{"formula": "monoclinic Nb2S5", "sg": "C2", "case": "(100) surface plane, 19.5 Å film", "xc": "optB86b-vdW", "calculated E_g (direct) [eV]": 0.737}
{"formula": "rhombohedral Bi2Te3", "sg": "R-3m", "xc": "GLLB-SC", "calculated E_g (direct) [eV]": 0.585, "lab value": "smallest direct gap 0.18 eV"}
{"formula": "SiO2", "case": "(001) film, about 9 Å thick, with Se for the outermost O", "xc": "PBE", "calculated E_g (direct) [eV]": 2.443}
{"formula": "wurtzite TeZn", "case": "(11-20) surface plane, 10.9 Å film", "xc": "HSE06", "calculated E_g (direct) [eV]": 2.691, "lab value": "TeZn (P63mc): optical gap 3.13 eV (nanostructure, 1.5 nm, (11-20) face, UV-Vis absorption)"}